Computed values

* AuTeI (#14): BEEF-vdW theoretical minimum direct band gap 1.03 eV [measured: optical gap = 0.9 eV (approximate value, spectral reflectance)]
* Ba2BiInSe5 (Cmc21), on the r2SCAN+rVV10 structure: r2SCANh theoretical minimum direct band gap 2.19 eV
* Cu2MgSiS4 (Pmn21), on the r2SCAN structure: LC-ωPBE theoretical minimum direct band gap 8.06 eV [measured: optical gap = 3.2 eV (at an unstated temperature, by diffuse reflectance)]
* corundum-type Mg$_4$Ta$_2$O$_9$ (#165), r2SCAN-optimized structure: r2SCANh theoretical minimum direct band gap 5.73 eV
* bixbyite In$_2$O$_3$: PBE0 theoretical minimum direct band gap 3.33 eV [measured: band gap = 2.9 eV (bixbyite, direct)]
* K$_3$B$_6$O$_{10}$Br (#160): HSE06+D3 theoretical minimum direct band gap 6.74 eV
* Cu3N (Pm-3m), on the r2SCAN structure: B3LYP theoretical minimum direct band gap 2.15 eV [measured: Cu3N (Pm-3m): smallest direct gap = 2.22 eV (film, deposited at N2 flow ratio 0.7, 5.0 Pa, Tauc plot)]
* CsDyZnTe3 (Cmcm): DFT-PBE (remark: 4f levels left out) theoretical minimum direct band gap 1.38 eV [measured: band gap = 2.12 eV (approximate value)]
* NaAsSe2 (Pbca): r2SCANh theoretical minimum direct band gap 1.82 eV [measured: NaAsSe2 (gamma, monoclinic Pc): band gap = 1.87 eV (powder, 300 K, diffuse reflectance)]
* zincblende GaP, r2SCAN-optimized structure: hybrid DFT (HSE06) theoretical minimum direct band gap 2.80 eV [measured: smallest direct gap = 2.74 eV (gap at the Γ point)]
* α-SnSe (#62): PBE0 theoretical minimum direct band gap 2.06 eV [measured: smallest direct gap = 1.2 eV (orthorhombic, 300 K)]
* In(OH)$_3$ (#148): BLYP theoretical minimum direct band gap 2.69 eV [measured: In(OH)3 (Im-3): band gap = 5.15 eV]
* ReCl3 (R-3m): hybrid DFT (HSE06) (remark: it relaxed far from the starting structure) theoretical minimum direct band gap 1.84 eV
* ferberite (FeWO$_4$): r2SCAN+U theoretical minimum direct band gap 1.86 eV
* BiPS4 (Ibca), on the r2SCAN+rVV10 structure: LC-ωPBE theoretical minimum direct band gap 6.86 eV
* tetragonal BaTiO$_3$: HSEsol theoretical minimum direct band gap 3.72 eV [measured: smallest direct gap = 3.05 eV (tetragonal, single crystal, 298 K, from k^2 extrapolation, optical absorption edge)]
* RbCu$_2$VS$_4$ (#40), r2SCAN-optimized structure: G0W0 from r2SCAN theoretical minimum direct band gap 2.09 eV [measured: band gap = 1.45 eV (optical measurement)]
* chalcopyrite CdSiAs$_2$, r2SCAN-optimized structure: G0W0 from HSE06 theoretical minimum direct band gap 1.66 eV [measured: band gap = 1.6 eV]
* LiCaAlF$_6$ (#163): r2SCAN+D4 theoretical minimum direct band gap 8.90 eV [measured: optical gap = 11.07 eV (VUV absorption edge at 112 nm)]
* rutile MgF2 (P42/mnm), on the r2SCAN structure: G0W0 from PBE theoretical minimum direct band gap 12.12 eV [measured: optical gap = 11.8 eV (single crystal, approximate one-photon absorption edge)]
* CsCdInTe$_3$ (#15), geometry: r2SCAN-rVV10: LC-ωPBE theoretical minimum direct band gap 6.52 eV [measured: band gap = 1.78 eV (monoclinic)]
* Na$_2$Te (#225), geometry: r2SCAN-rVV10: G0W0 from r2SCAN theoretical minimum direct band gap 3.98 eV
* Ti$_4$O$_7$ (#2), using the r2SCAN+U-optimized structure: B3LYP theoretical minimum direct band gap 1.53 eV
* CsTmCdTe$_3$ (#63): revTPSS (remark: 4f levels left out) theoretical minimum direct band gap 1.58 eV [measured: band gap = 2.01 eV (orthorhombic)]